Compound  Symmetry  System  Functional  Remark  Result  experimental value
GeSi6C  P3m1  -  LDA  -  frequency of the lowest Γ-point optical mode (negative values denote imaginary frequencies) 66.96 1/cm  -
BaYCuS3  Cmcm, no. 63  +2.25% shear strain between [001] and [010]  HISS  -  theoretical band gap 2.5 eV  -
CaMgSe2  R3m, no. 160  -  MS2  -  orientationally averaged effective hole mass (harmonic average) 0.454 m_e  -
HfZrTiS6  P312, no. 149  -  HSE06+D3(BJ)  -  C13 11.25 GPa; C33 58.26 GPa; C44 16.84 GPa; Poisson's ratio from the Hill-averaged bulk and shear moduli 0.210  -
AgAuCl4  C2/c, no. 15  -2% biaxial strain in the (001) plane  TASK  -  theoretical band gap 0.8 eV  -
La6Pb3O2  I4/mmm  -  r2SCAN+rVV10  -  near-Fermi-level density of states (DOS, window half-width ≈ 0.4 eV) 0.492 states/eV per atom  -
Ir6SiGe  I-42m  -  r2SCAN+SOC  -  mean atomic volume 14 Å³/atom  -
Ag2CuAl  Imm2  -  HSE12s  -  theoretical band gap 0.0 eV  -
Sn2S3  P-3m1, no. 164  on the lattice of Sn2Se3  optB88-vdW  -  near-Fermi-level density of states (DOS, window half-width ≈ 0.2 eV) 0.352 states/eV per atom  -
Ta3Ir4Cu  Pmmm  -  PBEsol  -  near-Fermi-level density of states (DOS, window half-width ≈ 0.2 eV) 0.775 states/eV per atom; G_H 105.3 GPa; VRH-averaged elastic modulus E 281.9 GPa; Poisson's ratio from the Hill-averaged bulk and shear moduli 0.338; speed of sound (longitudinal, polycrystalline) 4.754 km/s; v_t (polycrystal) 2.350 km/s  -
Na2TeO4  I4/mmm  -  PET-OMat-S (machine-learned potential)  -  mean atomic volume 13 Å³/atom  Na2TeO4 (Pbcn): volume = 13.22 Å³/atom (diffraction)
MgGeN2  R-3m, no. 166  -  EV93  -  mean high-frequency relative permittivity 5.978; isotropically averaged refractive index n(λ → ∞) 2.445; birefringence Δn (n_e − n_o) -0.197  -
ordered Sc0.25Al0.75N  R3m, no. 160  +1.5% biaxial strain in the (0001) plane  HSE06  -  theoretical minimum direct energy gap 4.452 eV  -
ReAlSn  P4/nmm, no. 129  -  PBEsol  doubtful: the gap is so narrow that the bands may be crossed or inverted  theoretical minimum direct energy gap 0.600 eV  -
ordered Ba0.5Sr0.5MgSi0.75Ge0.25  I4mm, no. 107  -  PBEsol  -  mean atomic volume 26 Å³/atom  -
ZnSe  P42/mnm  -  AM05  -  largest normal-mode wavenumber at the simulation cell's Brillouin-zone center 230.2 1/cm  -
CaV2O6  C2/m, no. 12  -  PBEsol  -  frequency of the lowest Γ-point optical mode (negative values denote imaginary frequencies) 85.65 1/cm; mean high-frequency relative permittivity 3.834; isotropically averaged refractive index n(λ → ∞) 1.958  -
Bi3AsSe6  R3m  -1% biaxial strain in the (0001) plane  r2SCAN+D3(BJ)  -  unit-cell parameter a 4.007 Å; unit-cell edge length c 58.48 Å; density ρ 7.202 g/cm^3; average nearest-neighbor distance ⟨d_NN⟩ 2.821 Å; distance from arsenic to the closest atom in its first coordination shell 2.673 Å; largest As–ligand distance in the first coordination shell 2.854 Å  -
CaMg2Zn3  P4/mmm  -  r2SCAN  -  mean atomic volume 20 Å³/atom  -
Zr2GaC  R3m, no. 160  -  N12  -  near-Fermi-level density of states (DOS, window half-width ≈ 0.2 eV) 0.359 states/eV per atom; mean Fermi speed 4.745 10⁵ m/s; isotropically averaged Drude plasma energy 3.918 eV; free-carrier plasma energy in the ab plane 4.609 eV; Drude plasma energy ħω_p along the c axis 1.889 eV; direction-averaged ρλ 18.31 10⁻¹⁶ Ω m²  -
Zn3Mg3Se5Te  P3m1  -  r2SCAN  -  frequency of the lowest Γ-point optical mode (negative values denote imaginary frequencies) 27.19 1/cm  -
RbAlPH  P63mc  -3% biaxial strain in the (0001) plane  SCAN  -  total energy per atom referenced to zero strain 14.75 meV per atom; mean biaxial stress (tension positive) -3.752 GPa  -
RbBiSe2  R-3m  -  PBEsol  -  G_H 19.86 GPa; VRH-averaged elastic modulus E 50.18 GPa; C11 64.49 GPa; C12 17.90 GPa; C13 23.79 GPa  -
ZrNb3C3  R3m, no. 160  at 1.5 GPa  optB86b-vdW  -  theoretical band gap 0.0 eV  -
Ba2Sr3Pd  Immm  -1.6% biaxial strain in the (001) plane  r2SCAN  without LO-TO splitting  highest-frequency Γ mode without LO–TO splitting 147 1/cm  -
Rb2Mg2PBi  P4mm, no. 99  -  vdW-DF3-opt1  -  theoretical minimum direct energy gap 0.591 eV  -
Sc2GeSe  C2/m  -  PET-OMat-S (machine-learned potential)  -  mean atomic volume 21 Å³/atom  -
Sr2Mg2Pd2Sn3Ge  C2  -  HISS  -  near-Fermi-level density of states (DOS, window half-width ≈ 0.4 eV) 0.318 states/eV per atom; ΔE_mix vs. I-4m2 SrMgPdGe2 and I-4m2 SrMgPdSn2 -1.876 meV per atom  -
TaV2W3  Amm2, no. 38  -  MS-PBEl  -  mean atomic volume 15 Å³/atom  -
In3Ga2Al2P7  R3m, no. 160  -  PBEsol  without LO-TO splitting  highest-frequency Γ mode without LO–TO splitting 451 1/cm  -
Ta3TiVN5  P3m1, no. 156  -  PBEsol  -  near-Fermi-level density of states (DOS, window half-width ≈ 0.2 eV) 0.300 states/eV per atom; G_H 233.7 GPa; VRH-averaged elastic modulus E 569.2 GPa; C11 630.9 GPa; C12 193.4 GPa; C13 136.5 GPa  -
Ti3Mo5  Im-3m  -  r2SCAN  -  theoretical band gap 0.0 eV  -